Simulation summary

crystal, space group, theory, result, measured
Ga3CuPd4Y2, "P-4m2, No. 115", r2SCAN meta-GGA, dNN(Pd–Ga) 2.47 Å; dNN(Pd–Cu) 2.56 Å; dNN(Y–Pd) 3.04 Å, -
glaserite-type V2YbK3O8, -, r2SCAN meta-GGA, volume per atom 16 A^3/atom, "volume = 16.00 Å³/atom (293 K, diffraction)"
PdPt2Al2, P4/mbm, r2SCAN meta-GGA, palladium 4d density of states at the Fermi energy per eV per palladium atom 0.27; platinum 5d density of states at the Fermi energy per eV per platinum atom 0.14; aluminum 3p density of states at the Fermi energy per eV per aluminum atom 0.27, -
VS2I2, "P-1, No. 2", r2SCAN+rVV10, mean Bader charge on vanadium atoms 1.44 e; mean Bader charge on sulfur atoms -0.33 e; mean Bader charge on iodine atoms -0.39 e, -
UPbTl2Br8, "P-1, No. 2", r2SCAN+U, volume per atom 39 A^3/atom, -
Pd3MgCa2As4, "P-4m2, No. 115", r2SCAN meta-GGA, spectral width of the hyperbolic regime 0.00 eV; average imaginary part of the interband relative permittivity (800–2500 nm) 27, -
La2C, "Cmce, No. 64", r2SCAN+rVV10, reflectance at 450 nm 49 %; reflectance at 550 nm 46 %; reflectance at 633 nm 45 %; reflectance at 650 nm 44 %, -
GaCuPt6, "P4/mmm, No. 123", r2SCAN meta-GGA, reflectance at 450 nm 60 %; reflectance at 550 nm 65 %; reflectance at 633 nm 63 %; reflectance at 650 nm 63 %, -